Calculated properties

At the PET-MAD-S 1.6 (machine-learned potential) level, CsRbAgInBr6 (F-43m) shows a ΔHf of -1.5 eV atom⁻¹.

According to GGA-PBEsol, Ga3V3As8 (P-6) has a ΔHf of 0.1 eV atom⁻¹.

As measured, unstrained WS2 (R3m) has a volume of 17.74 Å³/atom (diffraction). At the GFN1-xTB (tight binding) level, 3R-tungsten disulfide (R3m) (+2% biaxial strain in the (10-10) plane) shows a volume per atom of 18 Å³ per atom.

According to GGA-PBE, BaCaMn2O6 (P4/mmm) (remark: not the ground state) has a volume per atom of 12 Å³ per atom.

At the GGA-PBE level, lithium bismuthate (R-3c) shows an electron band mass of 0.54 m_e.

In the lab, CaPd (Pm-3m) shows a = 3.518 Å (cP2). According to GGA-PBEsol, CsCl-type CaPd (Pm-3m) has a mass density of 5.809 g cm⁻³, an average distance from each atom to its closest neighbor of 3.007 Å, a unit-cell edge length a of 3.473 Å and a mean distance d_avg of the 8 nearest atoms from the Pd site of 3.007 Å.

According to PET-OMat-S (machine-learned potential), Ti2AlO4 (Fd-3m) (at 6 GPa) has a volume per atom of 10 Å³ per atom.

According to SevenNet-0 (machine-learned potential), TiRu2IrO8 (Pmmm) has a lowest Γ-point phonon frequency excluding acoustic modes (imaginary reported as negative) of -126.3 1/cm.

According to r2SCAN+rVV10, Sr3Pb3Nb4S16 (C2/m) (remark: doubtful: it includes the strain energy of another functional's geometry) has a ΔHf of -1.2 eV atom⁻¹.

According to PBE+D2, In2SeS (P-3m1) (-4.5% biaxial strain in the (0001) plane) has a calculated bandgap of 1.3 eV.

At the GGA-PBEsol level, MgCdZn2O4 (Amm2) (+1.5% shear strain between [001] and [010]) shows an average distance from each atom to its closest neighbor of 1.989 Å, a minimum first-shell distance around Mg of 1.978 Å and a largest Mg–ligand distance in the first coordination shell of 2.023 Å.

According to GGA-PBE, B2 NiMn has a magnetic moment of 2.2 Bohr magnetons per atom.